compound & space group & case & measured & functional & remark & result \\
\hline
Ga$_2$PAs & Pmn2$_1$ & +2% (001) biaxial strain, out-of-plane dimension fixed & - & LDA+SOC & - & effective mass of electrons 0.04 m_0 \\
beta-lithium aluminide & - & - & melting point = 993 K & DFT-PBEsol & - & electronic DOS in a window of about ±0.2 eV centered on the Fermi energy 0.178 states/eV per atom; mean magnitude of the group velocity on the Fermi surface 5.497 10⁵ m/s; melting point 874.2 K \\
C15 TaCo2 & Fd-3m & - & a = 6.72 Å (β, C15 Cu2Mg type, high-temperature phase); TaCo2 (α, MgZn2 type, P63/mmc): density = 12.73 g/cm³ (X-ray density, X-ray diffraction) & DFT-PBE & - & cell parameter a 6.718 Å; calculated density 13.09 g/cm^3; ⟨d$_{NN}$⟩ 2.512 Å \\
MgAl$_2$SiO$_6$ & P-3m1 & - & - & LDA (VWN) & - & hole conductivity effective mass (directional harmonic mean) 1.260 m_0 \\
monoclinic indium germanate & - & +3% (001) biaxial strain, out-of-plane dimension fixed & unstrained In2Ge2O7 (C2/m): band gap = 4.43 eV & HSE06@PBE & - & calculated E$_g$^dir 3.217 eV \\
rutile germanium dioxide & - & +1% (001) biaxial strain, out-of-plane dimension fixed & unstrained GeO2 (rutile, P42/mnm): optical gap = 5.35 eV (direct-allowed transition) & GW (G₀W₀@PBEsol) & - & calculated E$_g$^dir 3.392 eV \\
Cd$_2$Zn$_2$PbGeO$_8$ & Pmm2 & - & - & DFT (r2SCAN) & - & average volume per atom 12.6 A^3/atom \\
cubic lead hafnate & - & under an applied pressure of 5 GPa & PbHfO3 (perovskite, Pbam) at ambient pressure: band gap = 3.4 eV (optical measurement) & HSEsol & - & calculated E$_g$^dir 3.451 eV \\
zirconia (ZrO$_2$) & P4$_2$/nmc & (110) biaxial strain, ε = -1% & unstrained ZrO2 (tetragonal, P42/nmc): highest zone-centre phonon = 648 cm⁻¹ (powder, Raman spectroscopy) & DFT-PBEsol & without LO-TO splitting & highest-frequency Γ mode without LO–TO splitting 658 cm⁻¹ \\
Na$_3$OCl & Pm-3m & (111) biaxial strain, ε = -2% & - & PBEsol+D3(BJ) & - & effective mass of electrons 0.35 m_0 \\
BaSr$_2$Ru$_3$O$_9$ & P4/mmm & - & - & DFT-PBE & - & electronic DOS in a window of about ±0.4 eV centered on the Fermi energy 0.519 states/eV per atom; electron spin polarization in an energy window around E$_F$ -6.29 %; largest on-site spin moment 1.392 μ_B \\
LaMg$_4$Si$_3$ & P4/mmm & - & - & DFT-PBEsol & - & heat of formation -0.34 eV per atom \\